First-principles data

1. CuRhSiS4 in Imma, Rh-site Pb, 1 in 4: r2SCAN calculated max. energy gap near E_F 0.443 eV, calculated energy separation between the highest filled and lowest empty states 0.000 eV
2. TiMnRhGe, thin (110)-oriented layer, about 13 Å thick: r2SCAN calculated energy gap 0.0 eV
3. YTiSi2O7 in C2, H substituting for O (site 2 of 4), 7.14% H: HSE06 calculated max. energy gap near E_F 2.456 eV, calculated energy separation between the highest filled and lowest empty states 1.387 eV, total magnetization of the cell 3 μB, largest on-site spin moment 1.306 μB
4. Y2ScGa6 in P-31m, neutral Ga-on-Sc antisite, 54-atom cell: HSE12 D(E) averaged from about 0.4 eV below to about 0.4 eV above E_F 0.305 states/eV per atom
5. MgNi5P2 in Immm, (010)-oriented surface, 12.7 Å film: BEEF-vdW D(E) averaged from about 0.2 eV below to about 0.2 eV above E_F 0.614 states/eV per atom
6. Ti4RhCo in P4/mmm, (110)-oriented surface, 8.5 Å film: r2SCAN total magnetic moment per atom 0.2 μ_B/atom
7. Ag2HgGeSSe3 in Cm, (010)-oriented surface, 8.3 Å film: HISS calculated direct gap E_g,dir 2.577 eV
8. TiRh8, (110) film, about 11 Å thick ({100} on the underlying cubic axes): PBEsol work function φ 5.0 eV
9. TiMo2S6 in Cm, Mo-site Sb (site 2 of 2), 1 in 6: r²SCAN+D3(BJ) a 12.21 Å, unit-cell parameter b 3.256 Å, unit-cell parameter c 9.702 Å, mean distance between the dopant and its 6 nearest neighbours 2.555 Å, relative change in mean atomic volume 3.311 %
10. Ga4AlAsSb4 in Cm, (010)-oriented surface, 6.4 Å film: LDA conduction band minimum below the vacuum level 4.7 eV
11. CuInSn in P42/mmc, (101) surface, 7.3 Å film: vdW-DF-cx (remark: doubtful: it includes the strain energy of another functional's geometry) surface energy σ 0.8 J m⁻²
12. VSiSb in P4/nmm, vanadium-site Nb, 1 in 8: HSE06 D(E) averaged from about 0.4 eV below to about 0.4 eV above E_F 0.149 states/eV per atom
13. Pd6AuIn5 in Immm: PET-MAD-S 1.6 (machine-learned potential) average volume per atom 17 Å^3/atom
14. GdIr2Si2 in I4/mmm, (100) surface, 4.0 Å film: HSE06 (remark: not the ground state; doubtful: it includes the strain energy of another functional's geometry) surface energy σ 2.3 J m⁻²
15. delafossite PdCoO2 in R-3m, Co-site Si, 1 in 7: OFR2 D(E) averaged from about 0.4 eV below to about 0.4 eV above E_F 0.353 states/eV per atom
16. Ca3Mn2O7 in Cmc2_1, Mn-site Al, 12.5% Al: r²SCAN+rVV10 (remark: not the ground state) total magnetization of the cell 20 μB, largest on-site spin moment 2.566 μB
17. CsFeGaF6 in P312: PBEsol Hill shear modulus 10.24 GPa, Young's modulus (Voigt–Reuss–Hill average) 28.03 GPa, single-crystal elastic constant C11 66.41 GPa, single-crystal elastic constant C12 46.49 GPa, single-crystal elastic constant C13 19.35 GPa, single-crystal elastic constant C33 40.28 GPa
18. iridium (Ir), (311)-oriented surface, 13.9 Å film: MEAM (force field) surface energy σ 3.1 J m⁻²
19. ordered Ba0.5Sr0.5Al2 in F-43m, neutral Sr-on-Ba antisite, 24-atom cell: PBEsol D(E) averaged from about 0.4 eV below to about 0.4 eV above E_F 0.510 states/eV per atom
20. A15 V3Pd: SevenNet-l3i5 (machine-learned potential) average volume per atom 14 Å^3/atom [measured: volume 13.96 Å³/atom (diffraction)]
21. V2TiO5 in Cmcm, (010)-oriented surface, 9.6 Å film: HSE12 total magnetic moment per atom 0.5 μ_B/atom
22. Hf2IrPd in Cmcm: r²SCAN+SOC (remark: doubtful: it includes the strain energy of another functional's geometry) formation energy per atom -0.9 eV/atom
23. CrZrCN in R3m, (11-20)-oriented surface, 7.9 Å film: PBEsol+DMFT (remark: not the ground state) largest long-lived d-shell local moment in the paramagnetic state 1.538 μB, largest instantaneous d-electron local moment 2.329 μB
24. SiGe in Pmmn, Bi substituting for Si, 1 in 16: r2SCAN a 3.967 Å, unit-cell parameter b 6.503 Å, unit-cell parameter c 6.811 Å, mean distance between the dopant and its 4 nearest neighbours 2.684 Å, relative change in mean atomic volume 2.791 %